First-principles data

Ca₂ScNbO₆ in P4/mmm, No. 123 was studied in DFT-PBE (remark: doubtful), where its hole mass (harmonic mean over directions) equals 1.393 m_e.
LuPrSn₆ in P4/mmm, No. 123 ((001) biaxial strain, ε = +1.6%) was studied in DFT-PBE, where its magnetic moment equals 0.31 μB/atom.
Within PBE0@PBE, GaAl₃N₄ in P3m1, No. 156 (ε_biax = +3% in the (0001) plane, all other strains zero) is found to have a calculated smallest direct gap of 4.839 eV. When Al0.75Ga0.25N (alloy, wurtzite, P63mc) is measured, the band gap is 5.25 eV (film, 300 K, deep-UV photoluminescence).
2H-MoTe₂ in P6₃/mmc, No. 194 ((0001) biaxial strain, ε = +4.5%) was studied in rev-vdW-DF2, where its lattice constant a equals 3.693 Å, its lattice constant c equals 13.75 Å, its density equals 7.183 g/cm³, its mean distance to the nearest neighbour equals 2.765 Å, its shortest distance from Mo to its first shell of neighbours equals 2.765 Å and its longest distance from Mo to its first shell of neighbours equals 2.765 Å. In experiments on unstrained MoTe2 (2H, P63/mmc), a = 3.53, c = 13.96 Å. In experiments on unstrained MoTe2 (P63/mmc), the density is 7780 kg/m³.
Within rev-vdW-DF2, Re₂STe₃ in P3̄m1, No. 164 is found to have a density of 9.617 g/cm³, a mean distance to the nearest neighbour of 2.614 Å, a lattice constant a of 3.409 Å, a lattice constant c of 27.02 Å and a mean distance from the Re site to its 6 nearest neighbours of 2.646 Å.
Mg₄Bi₂BrCl in P2/m, No. 10 was studied in DFT-PBE (remark: doubtful: the cells may differ in a second way, such as a distortion that only some of them made, so their differences needn't come from the stated change), where its density equals 3.855 g/cm³, its mean distance to the nearest neighbour equals 2.564 Å, its lattice constant a equals 7.885 Å, its lattice constant b equals 4.598 Å, its lattice constant c equals 7.947 Å and its β of the conventional cell equals 109.5 °.
Within DFT-r2SCAN, HfTi₃O₈ in Cm, No. 8 is found to have a calculated smallest direct gap of 3.067 eV.
Within PBE+U, GdCu8P4 in I4/m is found to have a magnetic moment of 0.54 μB/atom.
Within DFT-PBE, NbOS in Cmmm, No. 65 (P = 9 GPa) is found to have a lattice constant a of 6.657 Å, a lattice constant b of 8.473 Å, a lattice constant c of 3.161 Å, a density of 5.251 g/cm³, a mean distance to the nearest neighbour of 2.160 Å and a shortest distance from O to its first shell of neighbours of 2.026 Å.
bcc Ni was studied in MACE-MPA-0 (machine-learned potential), where its volume equals 10.9 Å³/atom. Experimentally, Ni (Fm-3m) has a volume of 10.94 Å³/atom (293 K, diffraction).
Within DFT (LDA), Ti2SiGe in Pmmm (-1.2% biaxial strain in the (100) plane) is found to have a volume of 14.3 Å³/atom.
Within r2SCAN+SOC, HfZrMoN₃ in P3m1, No. 156 is found to have a volume of 11.4 Å³/atom.
Sc₃CoC₄ in Immm, No. 71 (under uniaxial strain of -3% in the [100] direction, other dimensions fixed) was studied in DFT-r2SCAN, where its mean distance to the nearest neighbour equals 1.858 Å, its shortest distance from Sc to its first shell of neighbours equals 2.332 Å and its longest distance from Sc to its first shell of neighbours equals 2.356 Å.
Within DFT-PBEsol, NiCuSe₂S₂ in P2/m, No. 10 is found to have a lattice constant a of 4.792 Å, a lattice constant b of 3.642 Å, a lattice constant c of 5.747 Å, a density of 5.700 g/cm³, a mean distance to the nearest neighbour of 2.288 Å and a β of the conventional cell of 90.69 °.
LiCoSc₂ in Fm3̄m, No. 225 was studied in DFT-r2SCAN, where its volume equals 16.5 Å³/atom.
NbPtS₄ in P2/m, No. 10 was studied in PET-OMAD-S (machine-learned potential) (remark: doubtful: it includes the strain energy of another functional's geometry), where its formation energy equals -0.62 eV/atom.
Mg₄Se₃Te in P3m1, No. 156 was studied in DFT-PBE, where its volume equals 28.7 Å³/atom.
ScAlGa₂O₆ in Cm, No. 8 was studied in DFT-r2SCAN, where its electron effective mass equals 0.37 m_e.
Within PET-OMAD-S (machine-learned potential), Ga2AlPAs2 in I-4m2 (remark: without LO-TO splitting) is found to have a highest zone-center phonon of 377 cm-1.
TiPS₃ in C2/m, No. 12 was studied in r2SCAN+rVV10, where its density of states within about 0.2 eV of the Fermi level equals 0.561 states/eV per atom.
NbWAl10 in P312 was studied in DFT-r2SCAN, where its lattice constant a equals 4.906 Å, its lattice constant c equals 8.919 Å, its density equals 4.881 g/cm³, its mean distance to the nearest neighbour equals 2.753 Å, its shortest distance from W to its first shell of neighbours equals 2.740 Å and its longest distance from W to its first shell of neighbours equals 2.833 Å.
FeCoB in Ima2, No. 46 ((001) biaxial strain, ε = -1.5%) was studied in DFT-PBEsol, where its volume equals 8.4 Å³/atom.
Within CHGNet 0.3.0 (machine-learned potential), Be₅Pd in F4̄3m, No. 216 is found to have a volume of 9.0 Å³/atom.
Within DFT-PBE, Pb₂AlNbO₆ in P4/mmm, No. 123 (remark: doubtful) is found to have an electron effective mass of 0.43 m_e.